[PBE] 6H-silicon carbide, +0.5% biaxial strain in the (0001) plane: cell volume per atom = 11 Å^3/atom [measured: unstrained SiC (6-layer polytype, P63mc): volume = 10.36 Å³/atom (diffraction)]
[PET-OMAD-S (machine-learned potential)] SiSn (Pm): cell volume per atom = 27 Å^3/atom